Simulation summary

AISe [R-3m], -1% uniaxial strain along [11-20]; PET-OMAD-S (machine-learned potential); volume 21.6 Å³ per atom [measured: unstrained AgInSe2 (I-42d): volume = 27.00 Å³/atom (diffraction)]
Ti3Si2O [C2/m]; r²SCAN+D3(BJ)-ATM; volume 13.6 Å³ per atom